Simulation summary

Crystal  Space group  Theory  Theoretical least direct gap [eV]  Theoretical band gap with spin-orbit coupling [eV]  measured
BaSnO3  P63/mmc  DFT-HSE06  2.91  2.91  BaSnO3 (cubic perovskite, Pm-3m): smallest direct gap 3.57 eV (single crystal, 300 K, STEM-EELS); BaSnO3 (perovskite, Pm-3m): band gap 3.1 eV